Computed values

Crystal & Symmetry & Case & Theory & Calculated direct band gap [eV] & experiment \\
\hline
Ta2O5 & Cmmm & - & DFT-PBE & 2.842 & Ta2O5 (Amm2): band gap 4.0 eV (powder, diffuse reflectance) \\
fluorite-type MgF2 & Fm-3m & - & DFT (LDA) & 6.843 & MgF2 (P42/mnm): optical gap 11.8 eV (single crystal) \\
In3GaSe2S2 & P3m1 & - & PBE+D3(BJ) & 0.667 & - \\
Sc2Zr2O7 & Fd-3m & - & r²SCAN0 & 4.317 & - \\
Ge3Si & P63mc & - & DFT-r2SCAN & 0.526 & - \\
Hf2SSe3 & - & sheet & HSE06@PBE & 1.574 & - \\
CaSe & Fm-3m & - & DFT-PBEsol & 2.873 & smallest direct gap 4.9 eV (at an unstated temperature) \\
zinc-blende SiGe & - & - & GW (G₀W₀@PBE) & 1.903 & - \\
Al2SeS & P-6m2 & at 4 GPa & r²SCAN+D3(BJ) & 2.621 & - \\
Mo4S5Se3 & Pm & (001) in-plane biaxial strain of +1.6% & HSE06@PBE & 1.703 & - \\
MgZnO2 & Pmc21 & under uniaxial strain of +0.8% in the [100] direction & HSE06@PBE & 3.849 & MgZnO2 (alloy, P63mc): band gap 4.5 eV (film) \\
Ba2ZrSnO6 & P4/mmm & - & HSE06@PBE & 3.946 & BaZr0.5Sn0.5O3 (alloy, Pm-3m): band gap 4.2 eV (UV-vis diffuse reflectance at room temperature) \\
SnGa2O4 & Ama2 & sheared by +4.5% between the [001] and [100] axes & DFT-PBEsol & 2.992 & - \\
La2Ti2O7 pyrochlore & - & +1.5% [110] uniaxial strain, lateral dimensions fixed & DFT-PBEsol & 2.876 & unstrained La2Ti2O7 (monoclinic perovskite, P21): band gap 3.8 eV \\
Sb2Te2Se & - & sheet, +2% biaxial strain in its plane & HSE06@PBE & 1.280 & - \\
rock-salt BaS & Fm-3m & under uniaxial strain of -1% in the [110] direction & AM05 & 2.394 & unstrained BaS (NaCl structure, Fm-3m): smallest direct gap 3.94 eV (2 K, at X) \\
BiAsSe2Te & R3m & using the BiSbSe2Te cell parameters & PBE0@PBE & 1.375 & - \\
spinel CdIn2O4 & - & - & DFT-PBE & 1.118 & - \\
wurtzite ZnSe & - & - & HSE06@PBE & 2.370 & band gap 2.79 eV (hexagonal) \\
WMoO6 & P4cc & -1.5% (100) biaxial strain, out-of-plane dimension fixed & PBE0@PBE & 3.097 & - \\
δ-HAlO2 & Pmn21 & - & PBEsol+D3(BJ) & 6.114 & - \\
ScGe2SbS5 & P3m1 & - & DFT-r2SCAN & 0.921 & - \\
ScAlN2 & P-3m1 & - & PBE0 & 3.221 & - \\
LiSbSe2 & Cm & - & B3LYP & 0.745 & - \\